Calculated properties

formula, space group, lab value, functional, remark, energy of formation [eV/atom]
Bi₂RuFeO₆, Cm, -, revTPSS, doubtful: it includes the strain energy of another functional's geometry, -1.03
La₂HgSnO₆, P4/mmm, -, MACE-MPA-0 (machine-learned potential), -, -1.99
HfSn₃S₄O₄, Cmmm, -, r²SCAN, doubtful: it includes the strain energy of another functional's geometry, -1.34
Li₆CSe, P6̄m2, -, PBE, -, -0.25
MoPtS₃Se, Pm, -, rVV10, -, -0.27
SnGeO4, Cc, -, PBE, -, -1.41
Co₃Bi₂P₂, C2/m, -, MACE-MPA-0 (machine-learned potential), -, -0.08
Zn₃GeO₄, Cm, -, rev-vdW-DF2, -, -1.23
SnHgSe₂, R3̄m, -, PBEsol, -, -0.28
Ge₃C, P4̄m2, -, r²SCAN, -, 0.53
PtPdSi₂, P2₁/m, -, LDA, doubtful: it includes the strain energy of another functional's geometry, -0.68
ordered GaTe₀.₅Se₀.₅, R3m, -, PBE+D3(BJ), -, -0.41
Hf3ZrTa2N6, C2, -, PBE, -, -1.49
Ni₃ZnSi, Pm3̄m, -, LDA, -, 0.35
B₃NP₂, P3m1, -, PET-MAD-S 1.6 (machine-learned potential), -, -0.32
ordered Sc₀.₂₅Al₀.₇₅N, P4̄3m, -, SevenNet-l3i5 (machine-learned potential), -, -1.41
ordered Ge₀.₂₅Sn₀.₇₅S₁.₇₅Se₀.₂₅, P3m1, -, LDA, doubtful: it includes the strain energy of another functional's geometry, -0.44
Pt₂PdNiSi₄, Pm, -, LDA, doubtful: it includes the strain energy of another functional's geometry, -0.64
Sc₅N₄P, I4/m, -, PET-MAD-S 1.6 (machine-learned potential), -, -1.93
Ga₂CS, R3m, -, LDA, -, -0.06
ZrWN₂, P3̄m1, -, WC, doubtful: it includes the strain energy of another functional's geometry, -0.96
strontium titanate, P4mm, "SrTiO3 (Pm-3m): formation enthalpy -1671 kJ/mol (298 K, Kubaschewski's thermochemical tables)", PBE, doubtful: it includes the strain energy of another functional's geometry, -3.14
IrCo₂Ni, P3m1, -, r²SCAN, doubtful: it includes the strain energy of another functional's geometry, 0.05
Mo₄Se₃, R3̄m, -, PBE+D3(BJ), -, 0.07
TaVCo6, P-6m2, -, MS2, doubtful: it includes the strain energy of another functional's geometry, -0.20
ordered ZrGe₀.₅Si₀.₅O₄, Cmm2, -, r²SCAN, doubtful: it includes the strain energy of another functional's geometry, -2.92
PF₄Cl, P4/nmm, -, PET-MAD-S 1.6 (machine-learned potential), -, -2.20
aluminum antimonide, -, "formation enthalpy -50.2 kJ/mol (zincblende, 300 K)", PBE, -, -0.18
InCuBr₃, P2₁/c, -, PBE, doubtful: it includes the strain energy of another functional's geometry, -0.52
ordered Cd₀.₅Zn₀.₅Te, P3m1, -, PBEsol, -, -0.36
ordered GeSe₀.₃₇₅Te₀.₆₂₅, Cm, -, r²SCAN, -, -0.08
HgBe₃S₃Se, P3m1, -, PBEsol, -, -0.69